Within DFT (PBE), yttrium copper silicide (Y3Cu4Si4) (space group Immm) (compare: mixture) is found to have a band gap in PBE of 0.00 eV.

Within DFT (PBE), rhombohedral ZnIn2S4 (compare: structure) is found to have a band gap in PBE of 0.13 eV. As measured, it has an optical gap of 2.99 eV (from a fit that assumes a direct allowed transition, at 91 K, by optical absorption, on a single crystal).